With r²SCAN, we obtain for CrB2 (R-3m, no. 166) (biaxially strained by -2.4% in the (10-10) plane) an average volume per atom of 7.5 Å³/atom. In the lab, unstrained CrB2 (P6/mmm) shows a volume of 7.82 Å³/atom (diffraction).
With r²SCAN, we obtain for Be2Hf (P6/mmm, no. 191) (+1.5% axial strain in the [11-20] direction) a lowest zone-center optical phonon frequency (negative if imaginary) of 372.9 cm^-1.
Calculations on NiPdHg2 (P4/mmm, no. 123) with RPA@r²SCAN yield a formation energy from the elements of -0.03 eV/atom.
Calculations on PtCu6Al (P-6m2) (on the lattice of PtCu6In) with PBEsol (remark: doubtful) yield a density of states within about 0.2 eV of the Fermi energy of 0.355 states/eV per atom.
With HSE06, we obtain for K6Na6BiP3 (Cm, no. 8) a calculated minimum direct band gap of 0.612 eV.
Calculations on PbHg2ZnS4 (R3m, no. 160) with r²SCAN yield an electron band mass of 0.16 m_0.
With HSEsol, we obtain for RbCuInF6 (P312, no. 149) a magnetic moment per atom of 0.11 μ_B/atom.
With r²SCAN+SOC, we obtain for W2GaC (R3m, no. 160) an average volume per atom of 13.0 Å³/atom.